{"formula": "PtNi3Ge2Si2", "sg": "Pm", "case": "+3% biaxial strain in the (001) plane", "xc": "DFT-PBEsol", "volume per atom [Å^3/atom]": 13.6}
{"formula": "AlInGa2O6", "sg": "Cm, No. 8", "xc": "DFT-PBEsol", "volume per atom [Å^3/atom]": 11.0}
{"formula": "ordered Mg0.2Cd0.8Ag", "sg": "P4/mmm, No. 123", "case": "biaxially strained by -1% in the (110) plane", "xc": "DFT-r2SCAN", "volume per atom [Å^3/atom]": 18.4}
{"formula": "VSn2S2Se4", "sg": "Cm, No. 8", "case": "biaxially strained by +0.75% in the (001) plane", "xc": "PBE+D3(BJ)", "volume per atom [Å^3/atom]": 22.6}
{"formula": "ordered GeS0.125Se0.875", "sg": "Pm, No. 6", "case": "biaxially strained by -2.4% in the (001) plane", "xc": "DFT (LDA)", "volume per atom [Å^3/atom]": 20.4}
{"formula": "KCuH3", "sg": "I4/mcm", "xc": "WC", "volume per atom [Å^3/atom]": 11.1}
{"formula": "ZrSiO4", "sg": "Cmmm", "case": "at 3 GPa", "experiment": "ZrSiO4 (I41/amd) at ambient pressure: volume 10.95 Å³/atom (diffraction)", "xc": "DFT (LDA)", "volume per atom [Å^3/atom]": 10.0}
{"formula": "InAlAsSb", "sg": "Pm, No. 6", "case": "ε_[100] = +0.75%, uniaxial", "xc": "DFT-PBEsol", "volume per atom [Å^3/atom]": 28.7}
{"formula": "Mg2ScTa", "sg": "Pmm2", "case": "-2% biaxial strain in the (001) plane", "xc": "DFT-PBEsol", "volume per atom [Å^3/atom]": 19.8}
{"formula": "BaCaTi2O6", "sg": "P4/mmm, No. 123", "case": "P4/mmm configuration, 33% heteroatomic pairs", "xc": "DFT (LDA)", "volume per atom [Å^3/atom]": 11.7}
{"formula": "HfZr3S2Se6", "sg": "Pm, No. 6", "case": "ε_[010] = +3%, uniaxial", "xc": "SevenNet-0+D3(BJ) (machine-learned potential)", "volume per atom [Å^3/atom]": 23.9}
{"formula": "TiNbGe2Si2", "sg": "C2, No. 5", "case": "ε_[100] = -1%, uniaxial", "xc": "DFT-PBEsol", "volume per atom [Å^3/atom]": 14.8}